First-principles data

- Fe4ScP2(001) surface [No. 136], film 8.8 angstroms in thickness: HSE06 calculated bandgap energy 0.0 eV
- Y2Ba2Ge2O(100) surface [No. 139], film 11.6 angstroms in thickness: HISS calculated bandgap energy 0.0 eV
- CaLaPt4In2 [P-6m2], (11-20) surface, 6.9 Å film: HISS calculated bandgap energy 0.0 eV
- orthorhombic RuB2: MS0 calculated bandgap energy 0.0 eV; vs expt.: band gap = 0 eV (a metal, no gap)
- Zn2SnMgO4(010) surface [No. 8], film 6.7 angstroms in thickness: HSE12 calculated bandgap energy 3.5 eV
- CuAuBa2As2(11-20) surface [No. 187], film 11.0 angstroms in thickness: SG4 (remark: doubtful: the gap is so narrow that the bands may be crossed or inverted) calculated bandgap energy 0.1 eV
- SnTe(11-20) surface [No. 194], film 10.8 angstroms in thickness: r2SCAN calculated bandgap energy 0.0 eV; vs expt.: bulk SnTe (rock-salt, Fm-3m): band gap = 0.3 eV (0 K, direct)
- GaZn2AgS4(100) surface [No. 121], film 5.5 angstroms in thickness: HISS calculated bandgap energy 3.1 eV
- W3Ta4Ti4(110) surface [No. 12], film 13.4 angstroms in thickness: GAM calculated bandgap energy 0.0 eV
- VHgO3 [No. 2]: DD-RSH-CAM calculated bandgap energy 3.2 eV
- Hf4TiN5 [I4/m], (110) surface, 5.0 Å film: PBEsol+DMFT calculated bandgap energy 0.0 eV
- TaIrRh [P63/mmc]: HSE06 calculated bandgap energy 0.0 eV